Within DFT-HSE06, Cu2Ca2PAs [P-6m2, No. 187] (+1.6% [1-100] uniaxial strain, lateral dimensions fixed) is found to have a calculated smallest direct gap of 1.338 eV, an energy relative to the unstrained cell of 2.666 meV/atom and a uniaxial stress, positive in tension of 2.695 GPa.

In the lab, LaCuOS (P4/nmm) shows a band gap of 3.1 eV. Within DFT-HSE06, LaCuOS [Cmme] is found to have a calculated smallest direct gap of 2.539 eV.

As measured, NbGaSr2O6 (I4/m) has a band gap of 3.8 eV (powder, diffuse reflectance). Within DFT (LDA), NbGaSr2O6 [I4/m, No. 87] is found to have a calculated smallest direct gap of 3.562 eV.

Within DD-r²SCANH, ZnCd2MgSe4 [Pmm2, No. 25] is found to have a calculated smallest direct gap of 2.656 eV.

AsF4 [P1] (at 6 GPa) was studied in evGW0@r²SCAN, where its calculated smallest direct gap equals 8.882 eV.

Ca4As2BrI [R-3m] (+1.5% shear strain between [11-20] and [1-100]) was studied in DFT-r2SCAN, where its calculated smallest direct gap equals 2.114 eV.

Within DFT-r2SCAN, CuMgKS2 [P2/c, No. 13] (at p = 1.5 GPa) is found to have a calculated smallest direct gap of 2.573 eV.

Hg4ZnS5 [I-4m2] was studied in PBE0, where its calculated smallest direct gap equals 1.396 eV.

Within DFT-HSE06, Al2InNP2 [I-4m2, No. 119] (-1.5% uniaxial deformation along [001]) is found to have a calculated smallest direct gap of 1.192 eV.

Within DFT-HSE06, ScAlN2 [P-4m2] (at 2 GPa) is found to have a calculated smallest direct gap of 4.204 eV.

Mg4Cl3FAt4 [I-42m, No. 121] was studied in DFT (LDA), where its calculated smallest direct gap equals 1.530 eV.

Within DFT-HSE06, HfBaAs2O8 [C2/m, No. 12] (at the lattice parameters of BaTiAs2O8) is found to have a calculated smallest direct gap of 6.184 eV.

Within DFT-r2SCAN, ZnMgSe2 [P3m1, No. 156] (-1% uniaxial deformation along [0001]) is found to have a calculated smallest direct gap of 2.261 eV.

Within DFT-HSE06, Sc2CS [I-42d, No. 122] is found to have a calculated smallest direct gap of 2.005 eV.

HfMgF6 [Fm-3m, No. 225] was studied in DFT-r2SCAN, where its calculated smallest direct gap equals 8.366 eV.

In experiments on unstrained MgO (rock-salt, Fm-3m), the band gap is 7.8 eV (approximate). Within DFT-PBEsol, zinc blende MgO (at the lattice parameters of ZnO) is found to have a calculated smallest direct gap of 3.603 eV.

Within PBEsol+D3, BeS [P42/mnm, No. 136] is found to have a calculated smallest direct gap of 4.853 eV.

When BeO (bromellite, P63mc) is measured, the band gap is 10.2 eV. Within TASK, beta-BeO is found to have a calculated smallest direct gap of 9.579 eV.

Within DFT (LDA), Sn3S3Se2Te [R3, No. 146] is found to have a calculated smallest direct gap of 0.568 eV.

Within r²SCAN+D3(BJ), TeSe2 [R-3m, No. 166] (+1% biaxial strain parallel to (0001)) (remark: doubtful: the gap is so narrow that the bands may be crossed or inverted) is found to have a calculated smallest direct gap of 0.169 eV.

Sn5C3 [I-42m, No. 121] was studied in PBE0, where its calculated smallest direct gap equals 0.401 eV.

Within DFT-r2SCAN, Hg4Pb2Se3S3 [P1, No. 1] (+2% biaxial strain parallel to (001)) is found to have a calculated smallest direct gap of 1.598 eV.

PbRbI3 [I4/mcm, No. 140] was studied in DFT-HSE06, where its calculated smallest direct gap equals 2.095 eV.

AlNaSe2 [C2/c, No. 15] (biaxially strained by +1.6% in the (001) plane, cell otherwise fixed) was studied in DFT-r2SCAN, where its calculated smallest direct gap equals 3.245 eV.